{"compound": "Bi3AgO6", "space_group": "P2/m", "method": "r2SCAN", "ratio of bulk modulus to shear modulus": 2.64, "longitudinal speed of sound [km/s]": 3.79, "shear wave velocity [km/s]": 1.90, "average sound velocity [km/s]": 2.13, "Debye temperature θ_D [K]": 256, "minimum lattice thermal conductivity [W/m-K]": 0.68}
{"compound": "Ag2GaCl6", "space_group": "C2/c", "method": "HSE06", "calculated E_gap [eV]": 0.00}
{"compound": "Cu2MgSi", "space_group": "Cmcm", "method": "r2SCAN", "shortest Cu–Si distance [angstrom]": 2.35, "shortest Mg–Si distance [angstrom]": 2.63}
{"compound": "Ir4MgCa2P3", "space_group": "P-4m2", "method": "r2SCAN", "3d-projected local density of states at the Fermi level per eV per calcium atom": 0.23, "5d-projected local density of states at the Fermi level per eV per iridium atom": 0.36, "3p-projected local density of states at the Fermi level per eV per phosphorus atom": 0.30}
{"compound": "C8H5FO4", "space_group": "P21/m", "method": "r²SCAN+rVV10", "elastic constant C44 [GPa]": 0.9, "elastic constant C55 [GPa]": 8.0, "elastic constant C66 [GPa]": 2.4, "elastic constant C15 [GPa]": 0.6, "elastic constant C25 [GPa]": -2.4, "elastic constant C35 [GPa]": -4.6}
{"compound": "CoF2", "space_group": "Pnma", "method": "r²SCAN+U", "rate of change of the band gap with pressure [meV/GPa]": -11.2, "calculated hydrostatic deformation potential of the gap (dE_g/dlnV) [eV]": 0.28, "calculated dE_g^dir/d ln V [eV]": -0.03, "volume scaling exponent of the magnetic moment": 0.00, "bulk modulus (K) [GPa]": 25.3, "lab value": "CoF2 (P42/mnm): bulk modulus = 108.7 GPa"}
{"compound": "WTiNiO6", "space_group": "P-31c", "method": "r²SCAN+U", "energy above the convex hull [meV/atom]": 91, "density [g/cm³]": 6.63}
{"compound": "Ni12BaP6", "space_group": "R-3m", "method": "r2SCAN", "imaginary dielectric function ε_2 (interband only) at 0.5 eV": 62, "imaginary dielectric function ε_2 (interband only) at 0.75 eV": 43, "imaginary dielectric function ε_2 (interband only) at 1 eV": 42, "imaginary dielectric function ε_2 (interband only) at 1.25 eV": 25, "imaginary dielectric function ε_2 (interband only) at 1.5 eV": 20, "imaginary dielectric function ε_2 (interband only) at 2 eV": 12}
{"compound": "Fe2BaSe3", "space_group": "Pm", "method": "r²SCAN+rVV10", "shortest Fe–Se distance [angstrom]": 2.39, "shortest Ba–Se distance [angstrom]": 3.39}
{"compound": "AgInS2O8", "space_group": "R-3", "method": "r²SCAN shifted to the HSE06 gap", "ordinary refractive index at 589 nm": 1.72, "n_c(589 nm)": 1.74}
{"compound": "PbFeB2O6", "space_group": "R-3", "method": "r²SCAN+U", "calculated E_gap [eV]": 0.00}
{"compound": "Sr3Ga2P4", "space_group": "C2/c", "method": "r2SCAN", "average QTAIM charge of Sr [e]": 1.45, "average QTAIM charge of Ga [e]": 0.80, "average QTAIM charge of P [e]": -1.49}
{"compound": "Na2Mn(SO4)2·4H2O", "space_group": "P21/c", "method": "r²SCAN+U", "n(O 2p) per atom summed over filled states": 5.0, "occupied O 2p band centre relative to the VBM [eV]": -4.21}
{"compound": "PaPb3Tl2Se6", "space_group": "C2/m", "method": "r²SCAN+rVV10", "volume [Å3/atom]": 29.9}
{"compound": "SnPbTe2", "space_group": "P4/mmm", "method": "r²SCAN+rVV10", "effective mass of holes in the a–b plane [m₀]": 0.039, "hole eff. mass (c direction) [m₀]": 0.038, "lab value": "Pb0.50Sn0.50Te (alloy): hole mass = 0.385 m_e (4.5e+20 carriers per cm³, 77 K, electric susceptibility mass, p-type, infrared reflectivity); Pb0.50Sn0.50Te (alloy, NaCl type, Fm-3m): hole mass = 0.385 m_e (4.5e+20 carriers per cm³, 77 K, susceptibility mass, p-type, Drude fit, infrared reflectivity)"}
{"compound": "Ag2Ca3Sr2", "space_group": "C2/m", "method": "r2SCAN", "reflectance at 450 nm [%]": 63, "reflectance at 550 nm [%]": 75, "reflectance at 633 nm [%]": 75, "reflectance at 650 nm [%]": 75}
{"compound": "YIrP", "space_group": "I41md", "method": "r2SCAN", "Y-site V_zz [×10²¹ V/m²]": -2.54, "η_Q(Y)": 0.27, "P-site V_zz [×10²¹ V/m²]": 0.53, "η_Q(P)": 0.95}
{"compound": "YbGaAl", "space_group": "P63/mmc", "method": "r2SCAN", "n(Yb 5d) per atom summed over filled states": 2.0, "E_F-referenced center of mass of the occupied Yb 5d partial DOS [eV]": -3.15, "n(Yb 4f) per atom summed over filled states": 13.7, "E_F-referenced center of mass of the occupied Yb 4f partial DOS [eV]": -0.35, "n(Ga 4s) per atom summed over filled states": 0.9, "E_F-referenced center of mass of the occupied Ga 4s partial DOS [eV]": -6.97}
{"compound": "InAu4AgMg2", "space_group": "R-3m", "method": "r2SCAN", "CIELAB lightness L*": 93, "a* value": -2, "b* value": 0.00, "C*": 2}
{"compound": "C3H10N10O", "space_group": "P-1", "method": "r²SCAN+rVV10", "m_h* at 21° from [110] [m₀]": 7.8, "m_h* at 20° from [1−10] [m₀]": 13}
{"compound": "HgCdSe2", "space_group": "P3m1", "method": "r²SCAN+rVV10", "Cd-site V_zz [×10²¹ V/m²]": 0.84, "η_Q(Cd)": 0.00}
{"compound": "TcK2Cs3O6", "space_group": "C2/m", "method": "r2SCAN", "avg. Bader vol. (Cs) [Å^3]": 31.2, "avg. Bader vol. (K) [Å^3]": 19.2, "avg. Bader vol. (Tc) [Å^3]": 8.7, "avg. Bader vol. (O) [Å^3]": 15.2}
{"compound": "ordered Sr0.5Ca0.5AgF3", "space_group": "P21/c", "method": "r2SCAN", "calculated E_gap [eV]": 2.68}
{"compound": "AuNi4Mn", "space_group": "F-43m", "method": "r2SCAN", "magnetization M [μB/atom]": 1.05}